Computed values

Q: What does HSE06 give for FeIr<sub>3</sub>Mn<sub>4</sub> in No. 139 (remark: doubtful)?
A: The cell volume per atom is 14.7 Å^3/atom.

Q: What does WC give for O<sub>7</sub>Si<sub>2</sub>Y<sub>2</sub> in No. 11 (+6.75% shear strain between [001] and [010])?
A: The calculated E<sub>gap</sub> is 5.24 eV.

Q: What does SOGGA11 give for H<sub>4</sub>Mg<sub>2</sub>Pd in No. 139?
A: The C<sub>33</sub> is 162.7 GPa, the C<sub>44</sub> is 37.54 GPa, the Poisson's ratio (Voigt–Reuss–Hill average) is 0.258, the polycrystalline longitudinal sound velocity is 5.444 km/s, the v<sub>t</sub> (polycrystal) is 3.108 km/s and the θ<sub>D</sub>^el is 487.6 K.

Q: What does r2SCAN+D3(BJ) give for orthorhombic Bi<sub>2</sub>S<sub>3</sub> (-1% uniaxial strain along [001])?
A: The cell volume per atom is 24.9 Å^3/atom.
Experiment gives unstrained Bi2S3 (Pnma) a volume of 25.36 Å³/atom (diffraction).

Q: What does HSEsol give for Li<sub>9</sub>NSe<sub>3</sub> in No. 221?
A: The calculated minimum direct band gap is 3.121 eV and the 50th-percentile optical transition energy is 7.170 eV.

Q: What does PBEsol give for Ga<sub>3</sub>Pd<sub>2</sub> in No. 194 (on the lattice of Pd2Sn3)?
A: The calculated E<sub>gap</sub> is 0.00 eV.

Q: What does r2SCAN give for antiperovskite InNTi<sub>3</sub>?
A: The cell volume per atom is 14.7 Å^3/atom.

Q: What does r2SCAN give for BaO<sub>3</sub>Sn<sub>2</sub> in No. 15 (at 2 GPa)?
A: The unit cell dimension a is 5.601 Å, the unit-cell parameter b is 10.71 Å, the c-axis lattice parameter is 8.019 Å, the ρ is 5.841 g cm⁻³ and the average distance from each atom to its closest neighbor is 2.157 Å.